RbZrF₅ (space group P4/mmm) | hybrid DFT (HSE06) | theoretical least direct gap: 8.24 eV | density: 3.11 g/cm³ | energy above competing phases: 22 meV/atom
Li2SrSnSe4 (space group I-42m) | DFT-PBE | formation energy: -1.15 eV/atom
MgNiP (space group Pnma) | DFT-PBE | net magnetic moment: 0.00 μB/atom
GaOCl (space group Pca2₁) | an optimally tuned hybrid with spin-orbit coupling | theoretical band gap: 6.58 eV
Rb₂GeBr₆ (space group Fm3̄m) | HSE06+D3 | formation energy: -1.25 eV/atom
SiBrCl₂ (space group C2/m) | r2SCAN+D4 | density: 2.40 g/cm³ | energy above competing phases: 23 meV/atom
Rb₂NaAuF₆ (space group Fm3̄m) | DFT (r2SCAN) | volume: 16.3 Å³/atom
Ba₂Ag₂ZnO₂Se₂ (space group Cmce) | r2SCAN+rVV10 | volume: 20.1 Å³/atom
CaInAlP₂ (space group P6₃mc) | DFT (r2SCAN) | volume: 23.0 Å³/atom
LaAuGe (space group F4̄3m) | DFT-PBE | volume: 26.4 Å³/atom; vs expt.: LaAuGe (P63mc): volume = 23.45 Å³/atom (diffraction)
Li2BeF4 (space group Pnma) | r2SCAN+rVV10 | formation energy: -3.37 eV/atom; vs expt.: Li2BeF4 (R-3): formation enthalpy = -2274 kJ/mol (298 K)
Ba₂RhNbO₆ (space group P4/mmm) | hybrid DFT (HSE06) | theoretical band gap: 1.37 eV
Na₂AcAuO₂ (space group P3̄m1) | DFT (r2SCAN) | formation energy: -1.84 eV/atom
Tl₂LuYTe₄ (space group I4̄2m) | r2SCAN+rVV10 | volume: 34.3 Å³/atom
TlCdVO4 (space group Cc) | DFT (r2SCAN) | net magnetic moment: 0.00 μB/atom
PrSbTe (space group P4/nmm) | DFT (r2SCAN) | density: 7.02 g/cm³ | energy above competing phases: -94 meV/atom | states at Fermi level: 0.15 per eV per atom
P₂Te₃ (space group Cm), compare: elements | BEEF-vdW | formation energy in BEEF-vdW: 0.151 eV per atom | spread of the formation energy over BEEF-vdW's ensemble: 0.068 eV per atom
FeGe₃O₈ (space group Pmmm) | r2SCAN+U | volume: 9.5 Å³/atom
PdVF₆ (space group P1̄) | r2SCAN+U | density: 4.37 g/cm³
LaH₂I (space group P3̄m1) | DD-r2SCANH with spin-orbit coupling | excess of the least direct gap over the band gap by DD-r2SCANH: 0.51 eV
LiTlF4 (space group I41/a) | r2SCAN+U | volume: 11.8 Å³/atom
Li₄CrO₄ (space group Cmcm) | DFT (r2SCAN) (remark: the magnetic order is undecided) | largest atomic moment: 1.51 μB | magnetisation: 0.00 T | lead of parallel spins over the best other order: 0.0 meV per magnetic atom
Ta₇CoGe₂ (space group Cmc2₁) | DFT-PBE | formation energy: -0.15 eV/atom
geikielite (MgTiO3) (space group R-3) | hybrid DFT (HSE06) | formation energy: -3.10 eV/atom; vs expt.: formation enthalpy = -1570 kJ/mol (298 K, Kubaschewski's thermochemical tables)
Be(BF₄)F (space group P31c) | DFT (r2SCAN) | formation energy: -3.20 eV/atom
RaBaBr₄ (space group I4₁/amd) | r2SCAN+rVV10 | net magnetic moment: 0.00 μB/atom
TlMnZrF₇ (space group Cmcm) | DFT-PBE | density: 5.08 g/cm³ | energy above competing phases: -4 meV/atom | cohesive energy: 4.99 eV/atom
RbLaHf₂O₆ (space group R32) | DFT (r2SCAN) | net magnetic moment: 0.00 μB/atom
paramontroseite VO₂ | DFT (r2SCAN) | volume: 10.5 Å³/atom; vs expt.: volume = 11.21 Å³/atom (diffraction)
Mn5Fe4Si3 (space group P-3m1), double counting: fixed, kelvin: 600 | PBEsol+DMFT at 600 K with a fixed double counting | magnetic ions' share of the states at the poorer edge of the gap by DMFT, taken as 0 if there is no gap or a wide band sets it: 0.0 %
MnPtF6 (space group R-3) | r2SCAN+U | density: 5.71 g/cm³ | energy above competing phases: -58 meV/atom; vs expt.: density = 5.64 g/cm³ (LiSbF6 type, powder)
Ta₅Ni₂Ge₃ (space group P1) | DFT (r2SCAN) | density: 13.33 g/cm³ | energy above competing phases: 90 meV/atom | cohesive energy: 6.40 eV/atom | states at Fermi level: 0.46 per eV per atom